MACE-MPA-0 (machine-learned potential) gives cubic LiAg2Si (#225) a frequency of the lowest Γ-point optical mode (negative values denote imaginary frequencies) of 92.61 cm⁻¹.
GGA-PBEsol gives TiPd5 (Cmmm) (remark: without LO-TO splitting) a top zone-centre optical mode of 222 cm⁻¹.
Experimentally, Cu2ZnGeS4 (I-4) has a band gap of 2.11 eV (10 K, optical transmission). GGA-PBEsol gives kesterite Cu2ZnGeS4 (I-4) a calculated E_gap of 0.60 eV.
r2SCAN+D3(BJ) predicts that trigonal ordered PtSe1.2Te0.8 (#156) (under 1.5 GPa pressure) has a mean atomic volume of 21.5 A^3/atom.
Measurements on Rh2CuSn (Fm-3m) find a volume of 14.51 Å³/atom (diffraction). r2SCAN+rVV10 gives Heusler Rh2CuSn a mean atomic volume of 14.4 A^3/atom.
HSE gives tetragonal Si2CGe (#115) (under 10 GPa pressure) an electronic DOS in a window of about ±0.2 eV centered on the Fermi energy of 0.117 states/eV per atom.
GGA-PBEsol predicts that tetragonal GeS2 (germanium disulfide) (#122) (+3% (001) biaxial strain) (remark: without LO-TO splitting) has a top zone-centre optical mode of 403 cm⁻¹.
GGA-PBEsol predicts that tetragonal Al4NP2Sb (#115) has an elastic stiffness c44 of 47.04 GPa, a ν (Hill average) of 0.297, an empirically estimated Vickers hardness of 6.315 GPa, a longitudinal acoustic velocity (polycrystalline average) of 6.582 km/s, a transverse sound velocity v_t of the polycrystalline aggregate of 3.534 km/s and a Debye temperature derived from elastic moduli of 440.7 K.
GGA-PBEsol predicts that Cs3AgMoWO8 (P3m1) (on the lattice of Cs3NaMoWO8) (remark: without LO-TO splitting) has a top zone-centre optical mode of 918 cm⁻¹.
GGA-PBEsol predicts that rhombohedral NiCN2 (nickel carbodiimide) (#166) has a net magnetic moment μ of 0.00 μB per atom.
HSE gives Ba2SrMg (P4/mmm) (on the lattice of Ba2SrZn) (remark: doubtful) a ⟨v_F⟩ of 2.181 10⁵ m/s.
GGA-PBEsol predicts that hexagonal Ti2PtAgAl2 (#187) has a product of resistivity and electron mean free path along the c direction of 4.627 10⁻¹⁶ Ω m².
Measurements on GaAs (F-43m) find an electron mobility of 9000 cm²/(V s) (295 K, Hall mobility) and a hole mobility of 380 cm²/(V s). PBEsol on HSE06 bands + SOC gives GaAs (gallium arsenide) a direction-averaged μ_e at 300 K of 9341 cm² V⁻¹ s⁻¹, a longitudinal electron mobility (parallel to stress, 300 K) of 9341 cm² V⁻¹ s⁻¹, an average μ_e perpendicular to the stress direction at T = 300 K of 9341 cm² V⁻¹ s⁻¹, a directionally averaged hole mobility at 300 K of 417.1 cm² V⁻¹ s⁻¹, a 300 K mobility of holes in the loading direction of 417.1 cm² V⁻¹ s⁻¹ and an average μ_h normal to the stress axis at 300 K of 417.1 cm² V⁻¹ s⁻¹.
GGA-PBEsol predicts that triclinic MnCr2Se4 (#2) has a mean atomic volume of 18.5 A^3/atom.
Experiment gives LiInS2 (Pna21) a band gap of 3.57 eV (298 K). r2SCAN0 predicts that LiInS2 (P3m1) has a calculated E_gap of 4.25 eV.
SevenNet-l3i5+D3(BJ) (machine-learned potential) predicts that monoclinic Te4Sb3AsI4 (#8) has a heat of formation of -0.35 eV/atom.
r2SCAN-L gives tetragonal ZrSe (#129) an electronic DOS in a window of about ±0.2 eV centered on the Fermi energy of 0.657 states/eV per atom and a ⟨v_F⟩ of 2.796 10⁵ m/s.
GGA-PBEsol predicts that orthorhombic CsAuHgTe2 (#67) has a hole eff. mass (directional harmonic avg.) of 0.474 m_e, a polycrystalline shear modulus in the Voigt-Reuss-Hill approximation of 4.28 GPa, a modulus of elasticity (Hill average) of 11.81 GPa, a ν (Hill average) of 0.379 and a longitudinal acoustic velocity (polycrystalline average) of 1.738 km/s.
optB88-vdW gives rhombohedral CdAt2 (#166) (remark: doubtful) a hole eff. mass (directional harmonic avg.) of 0.787 m_e.
HSE12s predicts that trigonal ordered In0.5Al0.5Sb (#156) (+4.5% biaxial strain in (11-20), no Poisson relaxation) has a calculated lowest direct bandgap of 0.231 eV.
TM predicts that trigonal Ru2Ni (#164) (+2.4% (0001) biaxial strain) has a mean atomic volume of 13.2 A^3/atom.
When CuSeO3 (P21/c) at ambient pressure is measured, the volume is 13.36 Å³/atom (diffraction). HSE06+D3(BJ) gives triclinic CuSeO3 (copper selenite) (#2) (under 2 GPa pressure) (remark: not the ground state) a mean atomic volume of 12.7 A^3/atom.
Experiment gives GaSe (P63/mmc) a smallest direct gap of 1.97 eV (powder, diffuse reflectance). evGW0@r2SCAN predicts that β-GaSe (P63/mmc) has a calculated lowest direct bandgap of 2.280 eV.
GGA-PBEsol gives triclinic Au2In7Sn (#1) a bulk modulus B of 56 GPa.